DFT results

monoclinic Pb$_2$CoI$_6$ (space group C2/m); r2SCAN; largest spin moment on one atom: 2.560 μB
trigonal Al$_5$InP$_6$ (space group P3m1); HSE06; formation energy: -0.64 eV/atom
Al4Si (space group I4/m); LDA; density of states within about 0.2 eV of the Fermi level: 0.384 states/eV per atom
CeFe2P2 (space group I4/mmm); WC; density of states within about 0.4 eV of the Fermi level: 1.393 states/eV per atom
Pd2In (space group Fd-3m); optB88-vdW; volume: 18.4 Å³/atom
rhombohedral La$_4$Ba$_2$SO$_7$ (space group R3m), +3% (0001) biaxial strain; r2SCAN; lowest optical phonon at the zone centre (negative if imaginary): 52.98 cm⁻¹
monoclinic ordered Mg$_{0.2}$Cd$_{0.8}$Te$_{0.4}$S$_{0.6}$ (space group Cm); BEEF-vdW; formation energy: -0.69 eV/atom
cubic SnRh$_3$ (space group Pm-3m); WC; volume: 15.1 Å³/atom
tetragonal ordered Al$_{0.5}$In$_{0.5}$O (space group I4mm); PBEsol; volume: 15.0 Å³/atom
rhombohedral Sc$_2$SbTe (space group R3m); PBEsol; phonon-limited resistivity at 300 K: 46.9 μΩ cm
Ca3GeO5 (space group P-43m); TM; mean electron effective mass: 0.41 m_e
Rb2AsOF5 (space group I4mm), -0.5% biaxial strain in the (110) plane; r2SCAN (remark: without LO-TO splitting); highest zone-center phonon frequency: 875 cm-1
chalcopyrite lithium gallium selenide; HSE06; computed band gap: 3.18 eV; vs experimental value: band gap 3.4 eV (powder, optical band gap)
SrAcInO4 (space group I4mm); HLE16; mean electron effective mass: 0.41 m_e
tetragonal Ga$_2$ZnZr (space group P4/mmm); PBEsol (remark: without LO-TO splitting); highest zone-center phonon frequency: 243 cm-1
cubic SnC$_2$N$_4$ (space group Pn-3m); HSE06; computed smallest direct gap: 5.128 eV